Calculated properties

HSE06 hybrid DFT run on monoclinic C16H9NO6 [Pc] finished: calculated direct gap Eg^dir = 2.71 eV, calculated fundamental gap including spin–orbit effects = 2.52 eV
HSE06 hybrid DFT run on monoclinic Ba3SeS2 [C2/c] finished: calculated direct gap Eg^dir = 3.12 eV, calculated fundamental gap including spin–orbit effects = 2.88 eV
HSE06 hybrid DFT run on LaNbO4 [I41/a] finished: calculated direct gap Eg^dir = 5.85 eV, calculated fundamental gap including spin–orbit effects = 5.77 eV; vs experiment: LaNbO4 (C2/c): optical gap 4.35 eV (from a fit that allows for excitons, at an unstated temperature, by diffuse reflectance, on a powder); LaNbO4 (monoclinic fergusonite, C2/c): band gap 4.35 eV (powder, UV-vis diffuse reflectance)
r²SCAN+rVV10 run on rhombohedral GaTe [R-3m] finished: calculated direct gap Eg^dir = 0.91 eV, calculated fundamental gap including spin–orbit effects = 0.32 eV; vs experiment: GaTe (P63/mmc): smallest direct gap 1.45 eV (film, optical transmission); GaTe (monoclinic layered, C2/m): band gap 1.66 eV (photoluminescence)
HSE06 hybrid DFT run on tetragonal Na2Tl3I3Br2 [I4/mmm] finished: calculated direct gap Eg^dir = 2.92 eV, calculated fundamental gap including spin–orbit effects = 2.56 eV, calculated lowest direct energy gap with spin–orbit effects = 2.56 eV
HSE06 hybrid DFT run on monoclinic KBe2InF8 [C2/m] finished: calculated direct gap Eg^dir = 7.39 eV, calculated fundamental gap including spin–orbit effects = 7.34 eV
HSE06 hybrid DFT run on monoclinic ScMo2O6 [P21] finished: calculated direct gap Eg^dir = 1.28 eV
HSE06 hybrid DFT run on monoclinic Hg3ZrSe2Cl6 [P21/c] finished: calculated direct gap Eg^dir = 4.03 eV, calculated fundamental gap including spin–orbit effects = 3.80 eV, calculated lowest direct energy gap with spin–orbit effects = 4.03 eV
HSE06 hybrid DFT run on trigonal BaB12H12 [P31c] finished: calculated direct gap Eg^dir = 7.00 eV, calculated fundamental gap including spin–orbit effects = 6.96 eV
HSE06 hybrid DFT run on monoclinic YBS3O12 [C2/c] finished: calculated direct gap Eg^dir = 7.57 eV, calculated fundamental gap including spin–orbit effects = 7.57 eV
HSE06 hybrid DFT run on monoclinic Li3BiI6 [C2] finished: calculated direct gap Eg^dir = 3.44 eV, calculated fundamental gap including spin–orbit effects = 2.35 eV, calculated lowest direct energy gap with spin–orbit effects = 2.46 eV
HSE06 hybrid DFT run on tetragonal PbIF [P4/nmm] finished: calculated direct gap Eg^dir = 2.63 eV, calculated fundamental gap including spin–orbit effects = 2.23 eV, calculated lowest direct energy gap with spin–orbit effects = 2.23 eV